BiSbS3 (C2/m, #12)
functional: PBE+D3(BJ)
calculated density: 5.896 g/cm3
mean nearest-neighbor separation: 2.569 Å
unit cell dimension a: 14.22 Å
lattice constant b: 3.842 Å
c-axis length: 8.822 Å
β angle of the conventional unit cell: 93.61 deg

emplectite CuBiS2
functional: PBE+D3(BJ)
calculated density: 6.516 g/cm3
mean nearest-neighbor separation: 2.367 Å
unit cell dimension a: 6.178 Å
lattice constant b: 3.894 Å
c-axis length: 14.26 Å
mean bond length between the Bi site and its 3 nearest neighbours: 2.645 Å
lab value: density = 6.38 g/cm³ (emplectite), a = 6.141, b = 3.919, c = 14.524 Å (diffraction, on the paper's own axes)

IrCoCu4Al6 (P2/m)
functional: GGA-PBEsol
calculated density: 6.824 g/cm3
mean nearest-neighbor separation: 2.476 Å
unit cell dimension a: 4.907 Å
lattice constant b: 4.698 Å
c-axis length: 7.046 Å
β angle of the conventional unit cell: 91.56 deg

AlAsO4 (P3121, #152)
functional: GGA-PBEsol
calculated density: 3.327 g/cm3
mean nearest-neighbor separation: 1.715 Å
unit cell dimension a: 5.032 Å
c-axis length: 11.33 Å
mean bond length between the Al site and its 4 nearest neighbours: 1.762 Å
lab value: density = 3.25 g/cm³, a = 5.022, c = 11.215 Å (α-quartz structure, 173 K, diffraction)

cubic Laves phase YCo2 (Fd-3m, #227)
functional: GGA-PBEsol
calculated density: 7.858 g/cm3
mean nearest-neighbor separation: 2.634 Å
unit cell dimension a: 7.044 Å
mean bond length between the Y site and its 16 nearest neighbours: 2.953 Å
lab value: a = 7.197 Å (powder XRD)

BaLi2S2 (P-3m1, #164)
functional: GGA-PBEsol
calculated density: 3.210 g/cm3
mean nearest-neighbor separation: 2.573 Å
unit cell dimension a: 4.260 Å
c-axis length: 7.088 Å
mean bond length between the Li site and its 4 nearest neighbours: 2.554 Å

willemite-II Si3N4 (I-43d, #220), +2% [001] uniaxial strain
functional: GGA-PBE
calculated density: 3.391 g/cm3
mean nearest-neighbor separation: 1.757 Å
distance from nitrogen to the closest atom in its first coordination shell: 1.756 Å
longest N bond length in the first coordination shell: 1.761 Å
average transverse strain: -0.684 %
lab value: unstrained Si3N4 (phase not stated): density = 3.17 g/cm³ (ceramic, hot isostatically pressed, not stated)

AuCu3-type ThSn3, ε_biax = -2% in the (001) plane
functional: r²SCAN
calculated density: 9.229 g/cm3
mean nearest-neighbor separation: 3.287 Å
distance from thorium to the closest atom in its first coordination shell: 3.287 Å
longest Th bond length in the first coordination shell: 3.376 Å
out-of-plane strain normal to (001): 3.286 %
lab value: unstrained ThSn3 (L12, Pm-3m): density = 9.3 g/cm³ (298 K, X-ray powder diffraction)